Simulation summary

## SbF₃ (Ama2), at a pressure of 1.5 GPa
HSE06+D3 results
remark: without LO-TO splitting
highest phonon wavenumber at q = 0 (without LO–TO splitting): 585 cm-1

## Sr₂Fe₂OS₂Cl₂ (I4/mmm), +2% uniaxial deformation along [001]
GGA-PBEsol results
remark: without LO-TO splitting
highest phonon wavenumber at q = 0 (without LO–TO splitting): 363 cm-1

## Z-phase TaCrN
GGA-PBEsol results
remark: without LO-TO splitting
highest phonon wavenumber at q = 0 (without LO–TO splitting): 591 cm-1

## Ba₂RuTaO₆ (Fm3̄m)
GGA-PBEsol results
remark: without LO-TO splitting
highest phonon wavenumber at q = 0 (without LO–TO splitting): 785 cm-1

## orthorhombic CsPbBr₃ (Pnma), -2.4% uniaxial deformation along [100]
GGA-PBEsol results
remark: without LO-TO splitting
highest phonon wavenumber at q = 0 (without LO–TO splitting): 146 cm-1

## Rb₂LiRhBr₆ (P3̄m1), +2% uniaxial deformation along [112̄0]
GGA-PBEsol results
remark: without LO-TO splitting
highest phonon wavenumber at q = 0 (without LO–TO splitting): 290 cm-1

## ordered PbS₀.₅Te₀.₅ (Pmn2₁)
r²SCAN+rVV10 results
remark: without LO-TO splitting
highest phonon wavenumber at q = 0 (without LO–TO splitting): 178 cm-1

## orthorhombic MgSiN2 (Pna21), +2.25% biaxial strain in the (100) plane
r²SCAN results
remark: without LO-TO splitting
highest phonon wavenumber at q = 0 (without LO–TO splitting): 931 cm-1
experiment: unstrained MgSiN2 (wurtzite-derived orthorhombic, Pna21): highest zone-centre phonon = 1026 cm⁻¹ (powder, Raman)

## GeTiO₄ (Cc), at the lattice parameters of GeSiO₄
r²SCAN+D3(BJ) results
remark: without LO-TO splitting
highest phonon wavenumber at q = 0 (without LO–TO splitting): 1027 cm-1

## RbInMo₂O₈ (P3̄m1)
SevenNet-0 (machine-learned potential) results
remark: without LO-TO splitting
highest phonon wavenumber at q = 0 (without LO–TO splitting): 920 cm-1

## SiNH₆F (R3m)
rVV10 results
remark: without LO-TO splitting
highest phonon wavenumber at q = 0 (without LO–TO splitting): 2856 cm-1

## HfMnPdRh (F4̄3m)
PET-OMat-S (machine-learned potential) results
remark: without LO-TO splitting
highest phonon wavenumber at q = 0 (without LO–TO splitting): 182 cm-1

## CsBaCO3F (P-6m2)
GGA-PBEsol results
remark: without LO-TO splitting
highest phonon wavenumber at q = 0 (without LO–TO splitting): 1405 cm-1

## MoP₂ (C2/m), at a pressure of 3 GPa
GGA-PBEsol results
remark: without LO-TO splitting
highest phonon wavenumber at q = 0 (without LO–TO splitting): 492 cm-1

## Ba₂Hg₃Ga (Pmm2)
HSE results
remark: without LO-TO splitting
highest phonon wavenumber at q = 0 (without LO–TO splitting): 134 cm-1

## LaInSi (P6₃/mmc)
HSE results
remark: without LO-TO splitting
highest phonon wavenumber at q = 0 (without LO–TO splitting): 320 cm-1